MEAM (force field) gives hcp Rh (+0.5% uniaxial strain along [0001]) a V/N of 13.8 A^3/atom. In the lab, unstrained Rh (Fm-3m) shows a volume of 13.75 Å³/atom (diffraction).
DFT (PBEsol) gives simple cubic Sb (remark: doubtful) a DOS near E<sub>F</sub> (about ±0.2 eV) of 0.497 states/eV per atom.